| Formula | Space group | System | Method | Remark | Result | experimental value |
|---|---|---|---|---|---|---|
| HfTiSi2 | Pmc21 | Zr substituting for Ti, 12.5% Zr | DFT (PBEsol) | - | electronic density of states near the Fermi level (within about 0.4 eV) 0.360 states/eV per atom | - |
| Mo2 Ta2 W1 (010) surface | Fmmm | 6.8 Å film | DFT-LDA | doubtful: it includes the strain energy of another functional's geometry | specific surface energy 3.40 J/m^2 | - |
| ordered In0.5Ga0.5N (010) surface | Pmc21 | 17.5 Å film | DFT (PBEsol) | - | computed electronic band gap 0.49 eV | In0.5Ga0.5N (alloy, wurtzite, P63mc): band gap = 1.75 eV (film, 295 K, optical absorption) |
| Al3 Co1 Ru2 (100) surface | Cmmm | 6.2 Å film | DFT (PBEsol) | - | electronic density of states near the Fermi level (within about 0.2 eV) 1.026 states/eV per atom | - |
| ordered Ga0.75Al0.25As (010) surface | Cm | 4.1 Å film | DFT (PBEsol) | doubtful: it includes the strain energy of another functional's geometry | specific surface energy 0.54 J/m^2 | - |
| GeSi2C2Sn | P3m1 | In substituting for Si (site 2 of 4), 1 in 12 | DFT (PBEsol) | - | electronic density of states near the Fermi level (within about 0.4 eV) 0.169 states/eV per atom | - |
| Ge1 Si1 Ti1 | C2/c | - | SevenNet-0 (machine-learned potential) | - | atomic volume 15.2 Å^3/atom | - |
| Co1 Mo2 W1 | C2/m | - | DFT (PBEsol) | - | electronic density of states near the Fermi level (within about 0.4 eV) 0.987 states/eV per atom | - |
| cubic SrTiO3 | Pm-3m | neutral O interstitial, 40-atom cell | DFT (PBE) | - | displacement d_max of the most displaced host atom 0.311 Å | - |
| 3R-MoS2 | R3m | sheet, 2 layers | r2SCAN meta-GGA | doubtful | electron effective mass m* 0.47 m₀ | - |
| P2 S3 Y4 | P-43m | - | PET-MAD-S 1.6 (machine-learned potential) | - | Voigt-Reuss-Hill Poisson ratio ν_VRH 0.394; polycrystalline longitudinal sound velocity 4.707 km/s; aggregate shear-wave velocity VS 1.972 km/s; elastic Debye temperature θD 214.7 K | - |
| As1 In3 P1 Sb1 (010) surface | Cm | 4.4 Å film | r2SCAN meta-GGA | - | average nearest-neighbor distance ⟨dNN⟩ 2.569 Å; distance between the top and bottom atomic planes of the slab 3.293 Å; closest atom–atom distance 2.491 Å | - |
| ordered Hf0.5Ti0.5SnS4 | C2/m | - | PBE0 | doubtful: it includes the strain energy of another functional's geometry | TiSnS4–HfSnS4 mixing energy (Imma endmembers as reference) 2.493 meV per atom | - |
| LiAsSe2 | Cc | (010) surface, 8.1 Å film | HSE06+D3(BJ) | - | ionization potential (IP) 5.72 eV | - |
| Ge2 N4 Sn1 | P21/m | - | PET-MAD-S 1.6+D3(BJ) (machine-learned potential) | - | atomic volume 13.6 Å^3/atom | - |
| Al4PAs3 | Cm | (010) surface, 10.0 Å film | HSE06@PBE | - | electron affinity 4.31 eV | - |
| Bi1 Sb5 Se3 Te6 | Cm | 2D slab, 1 layer | rVV10 | - | ΔEf -0.12 eV per atom | - |
| MoSi2-type Zr2Pd (100) surface | - | 5.0 Å film | DFT (PBEsol) | doubtful: the cell's symmetry or starting geometry may have kept it from a lower structure | work function 3.72 eV | - |
| Al2B2As3Sb | Cm | (010) surface, 5.6 Å film | PBEsol+D3(BJ) | doubtful: it includes the strain energy of another functional's geometry | specific surface energy 1.13 J/m^2 | - |
| wurtzite CdTe | P63mc | - | HSE06@PBE | - | computed Eg (direct) 1.499 eV | CdTe (P63mc): band gap = 1.47 eV (film, UV-Vis absorption) |
| Al1 Lu1 Ni1 Re1 (110) surface | F-43m | 4.4 Å film | DFT (PBEsol) | - | electronic density of states near the Fermi level (within about 0.2 eV) 0.948 states/eV per atom | - |
| H1 Li4 N1 | I41/a | - | LAK | - | computed Eg (direct) 2.941 eV | - |
| Al1 Hf4 Ni4 Sn1 | P4/m | - | MACE-MPA-0 (machine-learned potential) | - | K0 142 GPa | - |
| tetragonal CaC2 (110) surface | - | 8.1 Å film | r2SCAN meta-GGA | - | ionization potential (IP) 5.15 eV | - |